{"formula": "Pb6S2SeTe3", "sg": "Pmmm", "xc": "DFT (PBEsol)", "volume [Å³/atom]": 30.2}
{"formula": "YZr7", "sg": "Immm", "xc": "MACE-MPA-0 (machine-learned potential)", "volume [Å³/atom]": 24.2}
{"formula": "CeNi2P2", "sg": "I4/mmm", "case": "+0.8% biaxial strain in the (100) plane", "xc": "PET-OMat-S (machine-learned potential)", "volume [Å³/atom]": 14.8}
{"formula": "Mn2CoGe", "sg": "P4/mmm", "measured": "Mn2CoGe (F-43m): saturation moment per atom = 0.7475 μB (polycrystal, 5 K, SQUID)", "xc": "HSE06 hybrid DFT", "remark": "doubtful: it relaxed to a cell whose proportions differ from the given one's by over 8%", "net magnetic moment μ [Bohr magnetons per atom]": 2.57}
{"formula": "InCuO", "sg": "Cmme", "xc": "PBEsol+D3(BJ)", "remark": "doubtful: it includes the strain energy of another functional's geometry", "E_form [eV/atom]": -0.37}
{"formula": "Sr2HfMoO6", "sg": "Fm-3m", "xc": "r2SCAN meta-GGA", "computed band gap Eg [eV]": 0.00}
{"formula": "Ge6PbSe8", "sg": "R-3", "xc": "r2SCAN+rVV10", "density of states within about 0.4 eV of the Fermi energy [states/eV per atom]": 0.359}
{"formula": "La4In5Se13", "sg": "Pbam", "xc": "DFT (PBEsol)", "density of states within about 0.4 eV of the Fermi energy [states/eV per atom]": 0.163, "Voigt–Reuss–Hill shear modulus [GPa]": 22.48, "Young's modulus (Voigt–Reuss–Hill average) [GPa]": 60.11, "Voigt-Reuss-Hill Poisson ratio ν_VRH": 0.337, "isotropic aggregate VP [km/s]": 3.845, "isotropic aggregate VS [km/s]": 1.906}
{"formula": "MgSn4S5", "sg": "I4/m", "xc": "HSE06 hybrid DFT", "computed minimum direct energy gap [eV]": 1.171}
{"formula": "CuNCO", "sg": "Cm", "case": "uniaxially strained by +1.2% along [010]", "xc": "r2SCAN meta-GGA", "remark": "doubtful", "hole conductivity effective mass (directional harmonic mean) [m₀]": 3.527}
{"formula": "Pt4MgGa5", "sg": "Cm", "case": "uniaxially strained by -1% along [001]", "xc": "HSE06 hybrid DFT", "density of states within about 0.2 eV of the Fermi energy [states/eV per atom]": 0.214, "E(ε) − E(0) [meV per atom]": 0.761, "uniaxial stress (tension positive) [GPa]": -1.446}
{"formula": "Hf2NbS5Te", "sg": "Cm", "xc": "TM", "density of states within about 0.2 eV of the Fermi energy [states/eV per atom]": 0.400}